HSE06@PBE run on hexagonal Ga2TeSe (space group P-6m2, no. 187), at 4 GPa (remark: doubtful: the step to a band edge, which was taken from another method's bands, may not hold here) finished: calculated bandgap = 0.79 eV; vs observed: GaTe0.5Se0.5 (alloy, monoclinic, C2/m): band gap = 1.8 eV (nanostructure, photoluminescence)
SevenNet-0 (machine-learned potential) run on rhombohedral bismuth arsenide (space group R3m, no. 160) finished: formation energy per atom = -0.01 eV/atom
HSE06 hybrid DFT run on 1T-hafnium diselenide finished: calculated direct band gap = 2.171 eV; vs observed: smallest direct gap = 2.02 eV (1T, reflectivity)
PBE+D3(BJ) run on monoclinic HfZrS4 (space group P2/m, no. 10), +6.75% shear strain between [010] and [100] finished: mean NN distance = 2.536 Å, minimum first-shell coordination distance d_min of S = 2.533 Å, maximum distance from S to its first-shell neighbors = 2.557 Å